Simulation summary

r2SCAN meta-GGA run on Ruddlesden-Popper Ca3Ru2O7(100) slab finished: work function Φ = 2.58 eV
r2SCAN meta-GGA run on Na2TeO4 (Pbcn) finished: cell volume per atom = 12.9 Å^3/atom [measured: volume = 13.22 Å³/atom (diffraction)]
r2SCAN meta-GGA run on B33 TiNi (Cmcm) finished: total magnetic moment per atom = 0.00 μB per atom
r²SCAN+rVV10 run on Y2Pd6Sn (P-3m1) finished: elongation of the equilibrium crystal habit = 1, ECS flatness = 1.138, surface area fraction of the dominant form on the equilibrium crystal shape = 16 %, area-weighted mean surface energy from the Wulff construction = 1.60 J/m², ΔEf (5 nm particle) = -0.547 eV/atom, sphericity of the equilibrium crystal shape = 0.97